optB88-vdW predicts that rock salt sodium bromide [Fm-3m, cubic] has a mean atomic volume of 27 Å^3/atom. In the lab, it shows a volume of 26.65 Å³/atom (305 K, diffraction).
PBEsol predicts that Co2NCl [P3m1] has a total magnetic moment per atom of 0.3 Bohr magnetons per atom.
PBEsol gives rhombohedral CaSn4O8 [R-3m, rhombohedral] a calculated smallest valence-to-conduction band gap at the same k-point of 1.108 eV.
rSCAN gives monoclinic YGaAl4N6 [Cm, monoclinic] a calculated Eg of 3.3 eV.
PBE predicts that tetragonal Ga4AlSb5 [I-4m2, tetragonal] has a mean atomic volume of 30 Å^3/atom.
SCAN gives orthorhombic NbMnB4 [Pmmm, orthorhombic] (under uniaxial strain of +3% in the [010] direction) a total magnetic moment per atom of 0.0 Bohr magnetons per atom.
PBEsol predicts that orthorhombic MgZn2Se3 [Immm, orthorhombic] (remark: doubtful) has an average DOS within approximately ±0.2 eV of the Fermi level of 0.106 states/eV per atom.
vdW-DF2 gives Ir4CdAlB4 [C2/m] an average DOS within approximately ±0.2 eV of the Fermi level of 0.234 states/eV per atom.
PBEsol predicts that rhombohedral Sn3Ge4Si3 [R3m, rhombohedral] ([1-100], [0001] shear strain component = +1.8%) has an average distance from each atom to its closest neighbor of 2.499 Å, a minimum first-shell distance around Si of 2.383 Å and a longest center-to-vertex distance in the Si coordination polyhedron of 2.594 Å.
rSCAN gives cubic indium [Pm-3m, cubic] an average DOS within approximately ±0.2 eV of the Fermi level of 0.517 states/eV per atom and a mean Fermi speed of 13.83 10⁵ m/s.
PBEsol gives rhombohedral YInN2 [R-3m, rhombohedral] a lowest zone-center optical phonon frequency (negative if imaginary) of 108.2 cm^-1.
PBE predicts that WC-type molybdenum phosphide has a ΔHf of -0.7 eV atom⁻¹.
PBE predicts that Sc8P3I3 [C2/m] (-1.5% uniaxial strain along [001], other dimensions held) has an average distance from each atom to its closest neighbor of 2.688 Å, a minimum first-shell distance around Sc of 2.583 Å and a longest center-to-vertex distance in the Sc coordination polyhedron of 3.279 Å.
PBE gives monoclinic LuScTa2O8 [P2, monoclinic] (-1.5% equibiaxial strain in (001)) a calculated smallest valence-to-conduction band gap at the same k-point of 4.185 eV.
PBEsol predicts that Na3MoF6 [Fm-3m] (at 15 GPa) has a total magnetic moment per atom of 0.3 Bohr magnetons per atom.
WC predicts that monoclinic In2Ga2SbBi3 [Pm, monoclinic] ((001) biaxial strain, ε∥ = -3.6%, ε⊥ = 0) (remark: doubtful) has an average DOS within approximately ±0.2 eV of the Fermi level of 0.295 states/eV per atom.
revPBE+D3(BJ) gives Mg5Hg [P2/m] an average DOS within approximately ±0.4 eV of the Fermi level of 0.352 states/eV per atom.
PBE gives monoclinic Y2Al3BN6 [Cm, monoclinic] (at 4.5 GPa) a longest center-to-vertex distance in the Al coordination polyhedron of 2.002 Å and a ΔV/V0 of -3.641 %.
r2SCAN predicts that CuW [P4/mmm] (remark: without LO-TO splitting) has a highest-frequency Γ mode without LO–TO splitting of 246 cm^-1.
PBE predicts that rhombohedral InGaPAs [R3m, rhombohedral] has a mean atomic volume of 25 Å^3/atom.
PBE predicts that monoclinic Ta6CAsN4 [Pm, monoclinic] (under uniaxial strain of +1% in the [100] direction) has a lattice parameter a of 5.502 Å, a unit-cell edge length b of 6.003 Å, a c of 5.462 Å, a crystallographic density Dx of 13.04 g/cm^3, an average distance from each atom to its closest neighbor of 2.128 Å and a minimum first-shell distance around Ta of 2.023 Å.
PBE gives rhombohedral Ga3Al2Sb5 [R3m, rhombohedral] (at 6 GPa) a mh* (harmonic average over directions) of 0.108 m_0.
PBE predicts that GeSiO4 [Fmmm] (at 3 GPa) has a conduction-band effective mass of 0.52 m_0.
HSE03 predicts that trigonal BaBeS2 [P3m1, trigonal] has a calculated Eg of 1.9 eV.